First-principles data

We ran HSE06+D3 on Bi3SbSeTe5 [R3m, #160] and found that its average volume per atom is 32.9 Å3/atom.
We ran N12 on Na2AlH5 [P4/mmm, #123] and found that its electron effective mass is 0.46 m_0.
When Pd3Pt2Fe3 [R-3m, #166] is calculated with DFT-LDA (remark: not the ground state), the calculated E_gap is 0.00 eV.
We ran EAM (force field) on Zr3Pd2Cu [Cmmm, #65] (remark: doubtful: it relaxed to a cell whose proportions differ from the given one's by over 8%) and found that its average volume per atom is 18.6 Å3/atom.
We ran MACE-MPA-0 (machine-learned potential) on Hf4NiPd7Sn4 [P-43m, #215] and found that its formation enthalpy is -0.67 eV atom⁻¹.
When C24H22N2O4 [P-1, #2] (at 1.5 GPa) is calculated with r2SCAN+D3(BJ) (remark: doubtful: two programs disagree under rVV10), the relative volume change is -10.36 %.
When VZr5C6 [C2/m, #12] is calculated with HSE06 hybrid DFT, the density of states within about 0.4 eV of the Fermi energy is 0.175 states/eV per atom.
When VNi2Si [P21/m] (at 20 GPa) is calculated with WC, the calculated E_gap is 0.00 eV.
When Rb3K2LiSb2 [R-3m] is calculated with r2SCAN meta-GGA, the electron effective mass is 0.18 m_0.
When Sn2Pb2GeSTe4 [Imm2, #44] (under biaxial strain of -1% in the (001) plane) is calculated with r2SCAN meta-GGA, the calculated E_g^dir is 0.830 eV.
When InPbSb [Cm, #8] is calculated with DFT (PBEsol), the average distance from the Pb site to its first coordination shell is 3.330 Å.
We ran DFT-LDA on KSnBi [P63mc] and found that its incompressibility is 24 GPa.
When As2Te3 (C2/m) is measured, the band gap is 1.0 eV (298 K). When β-As2Te3 [R-3m] is calculated with HSE06+D3, the calculated E_g^dir is 0.415 eV.
We ran PBEsol+DMFT on Ru2Co11NiZn2 [I4/mmm, #139] (under biaxial strain of +1% in the (001) plane) and found that its calculated E_gap is 0.00 eV.
Measurements on Ba2BiTaO6 (R-3) find a band gap of 3.2 eV (film, 40 nm, optical absorption). We ran N12-SX on cubic Ba2BiTaO6 (at 5 GPa) and found that its calculated E_gap is 3.80 eV.
We ran DFT (PBEsol) on InSnCu2 [P-6m2] and found that its density of states within about 0.4 eV of the Fermi energy is 0.337 states/eV per atom.